Task: estimate the DFT-r2SCAN result for the (10-10) surface of HfNb2Zr3C3N3 (P31m) (9.5 Å film).
Answer: theoretical Eg 0.00 eV

Q: What does GW (G₀W₀@PBE) give for ordered Mg0.5Zn0.5O (P4/mmm)?
A: The theoretical Eg is 3.22 eV.
When Mg0.5Zn0.5O (alloy, P63mc) is measured, the band gap is 4.5 eV (film).

Task: estimate the DFT (LDA) result for Hf2ZrTiS8 (P2/m).
Answer: theoretical Eg 0.18 eV

Task: estimate the PBE0 result for BaSr2Zr2Nb2O12 (R3m).
Answer: theoretical Eg 4.29 eV

Task: estimate the DFT-PBE result for the (010) surface of Ni3Te2 (P2_1/m) (5.7 Å film).
Answer: theoretical Eg 0.00 eV

Q: What does HSE06@PBE give for the (11-20) surface of Cd2PI (R3m) (8.7 Å film)?
A: The theoretical Eg is 2.15 eV.

Task: estimate the DFT-PBE result for the (110) surface of B2 LaZn (5.3 Å film).
Answer: theoretical Eg 0.00 eV
Experiment gives bulk LaZn (B2, Pm-3m) a band gap of 0 eV (a metal, no gap).

Task: estimate the revPBE+D3(BJ) result for a (010) slab of strontium chloride (about 13 Å thick, with I for the outermost Cl).
Answer: theoretical Eg 4.14 eV

Q: What does PBE0@PBE give for a freestanding sheet of Ga2BiSbTe6?
A: The theoretical Eg is 1.85 eV.

Task: estimate the DFT-HSE06 result for cubic boron arsenide (F-43m).
Answer: theoretical Eg 1.88 eV
Measurements on it find a band gap of 1.83 eV (zincblende, single crystal, UV-Vis transmission).

Task: estimate the rVV10 result for a freestanding sheet of ordered Al0.25In0.75Se (P1) (1 layer).
Answer: theoretical Eg 1.53 eV

Task: estimate the PBE0@PBE result for Na12O4BrClI2 (I4/mmm).
Answer: theoretical Eg 4.15 eV